DFT results

monoclinic silver carbonate; DD-r²SCANH; computed largest gap near EF 2.779 eV; computed electronic gap between occupied and empty levels 2.779 eV; vs experiment: band gap = 2.36 eV (monoclinic, powder, UV-vis diffuse reflectance)
rhombohedral BiAlO3 (R3c), V substituting for Al, 25% V; B3PW91 (remark: doubtful: the run may have ended in a false, metastable or unconverged electronic or spin state); computed largest gap near EF 1.288 eV; computed electronic gap between occupied and empty levels 0.000 eV
silver aluminum sulfide (P3m1, no. 156); PBE0; computed largest gap near EF 3.576 eV; computed electronic gap between occupied and empty levels 3.576 eV; vs experiment: AgAlS2 (I-42d): band gap = 3.13 eV (single crystal, room-temperature gap)
HfAl6MgN8 (C2/m, no. 12), indium replacing aluminum (site 1 of 3), on 1 of 12 sublattice sites; r2SCAN; computed largest gap near EF 1.889 eV; computed electronic gap between occupied and empty levels 1.889 eV
α-lanthanum metaborate, sulfur replacing oxygen (site 1 of 3), on 1 of 36 sublattice sites; r2SCAN (remark: doubtful: the cell isn't fully relaxed); computed largest gap near EF 4.530 eV; computed electronic gap between occupied and empty levels 4.530 eV
SnZrS3 (Pnma); rMS-RPBEl; computed largest gap near EF 1.187 eV; computed electronic gap between occupied and empty levels 1.187 eV; vs experiment: band gap = 1.21 eV (powder, optical measurement)
LiTlZnSe2 (P3m1), S substituting for Se (next to 1 Li and 3 Zn), 1 in 12; r2SCAN; computed largest gap near EF 1.189 eV; computed electronic gap between occupied and empty levels 1.189 eV
In3Sc5N8 (Fmm2, no. 42), neutral antisite indium on the scandium sublattice (site 2 of 4), supercell size: 48 atoms; HSE06; computed largest gap near EF 2.603 eV; computed electronic gap between occupied and empty levels 2.603 eV
α-lead(II) oxide (P4/nmm, no. 129); HISS; computed largest gap near EF 2.152 eV; computed electronic gap between occupied and empty levels 2.152 eV; vs experiment: band gap = 1.9 eV (tetragonal, indirect)
MgZn3Sn2O8 (Imm2), Cu substituting for Zn (6-fold site), 1 in 6; r2SCAN; computed largest gap near EF 0.923 eV; computed electronic gap between occupied and empty levels 0.923 eV
Ag2Rb2SeTe (P-6m2, no. 187), neutral silver self-interstitial, supercell size: 24 atoms; HSE06; computed largest gap near EF 0.634 eV; computed electronic gap between occupied and empty levels 0.000 eV
ilmenite nickel titanate, phosphorus replacing titanium, on 1 of 8 sublattice sites; HSE06 (remark: not the ground state); computed largest gap near EF 3.654 eV; computed electronic gap between occupied and empty levels 0.000 eV; net μ_spin per cell 15 μB; maximum site-projected spin moment 1.707 μB
YTlSeTe (P-6m2), neutral Se interstitial, 32-atom cell; DD-RSH-CAM; computed largest gap near EF 1.525 eV; computed electronic gap between occupied and empty levels 1.525 eV
Al6In2AsSb7 (P3m1, no. 156), phosphorus replacing antimony (site 6 of 7), on 1 of 28 sublattice sites; HSE06; computed largest gap near EF 0.661 eV; computed electronic gap between occupied and empty levels 0.661 eV
MnRbCl2Br (I4/mcm, no. 140), neutral antisite bromine on the manganese sublattice, supercell size: 40 atoms; HSE06; computed largest gap near EF 1.762 eV; net μ_spin per cell 2 μB; maximum site-projected spin moment 4.626 μB
beta-lead dioxide, silicon replacing lead, on 1 of 8 sublattice sites; HSE06; computed largest gap near EF 0.529 eV; computed electronic gap between occupied and empty levels 0.529 eV; vs experiment: undoped PbO2 (β, P42/mnm): optical gap = 1.7 eV
chalcopyrite silver indium telluride, aluminum replacing indium, x_Al = 10%; HSE06; computed largest gap near EF 1.079 eV; computed electronic gap between occupied and empty levels 1.079 eV; vs experiment: undoped AgInTe2 (chalcopyrite, I-42d): band gap = 0.96 eV
TeSe2 (C2, no. 5), neutral tellurium self-interstitial, supercell size: 24 atoms; HSE06+D3(BJ); computed largest gap near EF 0.910 eV; computed electronic gap between occupied and empty levels 0.910 eV
wurtz-stannite CdAg2GeS4, tellurium replacing sulfur (site 1 of 3), on 1 of 16 sublattice sites; PBE0; computed largest gap near EF 2.087 eV; computed electronic gap between occupied and empty levels 2.087 eV; vs experiment: undoped CdAg2GeS4 (orthorhombic, Pna2_1, Pna21): band gap = 2.32 eV
V2Nb2SrO11 (Cm, no. 8); HSE06; computed largest gap near EF 3.739 eV; computed electronic gap between occupied and empty levels 3.739 eV; vs experiment: band gap = 2.01 eV (powder, UV-vis diffuse reflectance)
2H-BaNiO3 (P63/mmc), Lu substituting for Ba, 1 in 6; r²SCANh; computed largest gap near EF 2.239 eV; computed electronic gap between occupied and empty levels 2.239 eV; net μ_spin per cell 1 μB; maximum site-projected spin moment 0.888 μB
alpha-copper(II) orthovanadate (P-1, no. 2), chromium replacing copper (4-fold site), on 1 of 6 sublattice sites; HSE06 (remark: doubtful); computed largest gap near EF 2.153 eV; vs experiment: undoped Cu3V2O8 (P-1): band gap = 2.18 eV (powder, diffuse reflectance)
trigonal cesium antimony chloride (P-3m1, no. 164); HSE06; computed largest gap near EF 2.985 eV; computed electronic gap between occupied and empty levels 2.985 eV; vs experiment: optical gap = 3.09 eV (powder)
Bi2AsS2 (C2/m), Sb substituting for Bi (3-fold site), 8.33% Sb; HSE06; computed largest gap near EF 0.778 eV; computed electronic gap between occupied and empty levels 0.778 eV